Compound & Symmetry & Functional & Average volume per atom [Å³/atom] & expt. \\
\hline
Fr2Pb(NO3)2Cl2 & I41/amd & r2SCAN meta-GGA & 21.2 & - \\
SrCa$_{2}$I$_{6}$ & C2/m, No. 12 & r²SCAN+rVV10 & 42.1 & - \\
GaOF & P2$_{1}$/c, No. 14 & r2SCAN meta-GGA & 11.8 & - \\
V$_{3}$Rh$_{3}$Pt$_{2}$ & Immm, No. 71 & r2SCAN meta-GGA & 13.9 & - \\
half-Heusler LiAlSn & - & r2SCAN meta-GGA & 22.0 & - \\
Ce2Sn5 & Cmmm & r2SCAN meta-GGA & 27.3 & - \\
YPt$_{5}$ & Cmmm, No. 65 & r2SCAN meta-GGA & 16.6 & - \\
C$_{10}$H$_{8}$N$_{6}$O$_{7}$ & P-1, No. 2 & r²SCAN+rVV10 & 9.7 & - \\
Mg$_{3}$Ni$_{4}$Ga & I4/mmm, No. 139 & r2SCAN meta-GGA & 13.2 & - \\
TiCuSb & I4/mmm, No. 139 & r2SCAN meta-GGA & 17.2 & - \\
CaAc$_{2}$VO$_{6}$ & P2$_{1}$/c, No. 14 & r²SCAN+U & 14.0 & - \\
FeInUSe$_{3}$ & Cmcm, No. 63 & r²SCAN+rVV10 & 25.6 & - \\
CoRu & Pmma, No. 51 & r2SCAN meta-GGA & 12.1 & - \\
MgPtCu$_{2}$ & P4/mmm, No. 123 & r2SCAN meta-GGA & 13.5 & - \\
Sr$_{3}$FeRhO$_{6}$ & R-3c, No. 167 & r²SCAN+U & 13.3 & - \\
C$_{22}$H$_{24}$CuN$_{6}$O$_{10}$ & P-1, No. 2 & r²SCAN+rVV10 & 9.4 & - \\
VCrRuGe & F-43m, No. 216 & r2SCAN meta-GGA & 13.1 & - \\
MnCoNi$_{2}$ & I4/mmm, No. 139 & r2SCAN meta-GGA & 11.4 & - \\
YAgO$_{2}$ & Pnma, No. 62 & r2SCAN meta-GGA & 14.7 & - \\
Pd8Se & P-62m & r2SCAN meta-GGA & 15.4 & - \\
TlCo(SO4)2 & C2/m & r²SCAN+U & 14.2 & - \\
LaPd5 & Cmmm & r2SCAN meta-GGA & 17.4 & LaPd5 (P6/mmm): volume 17.97 Å³/atom (diffraction) \\
LiInSbS$_{4}$ & Imma, No. 74 & r2SCAN meta-GGA & 22.4 & - \\
Mg$_{4}$RhIrSi$_{2}$ & P-6m2, No. 187 & r2SCAN meta-GGA & 16.6 & - \\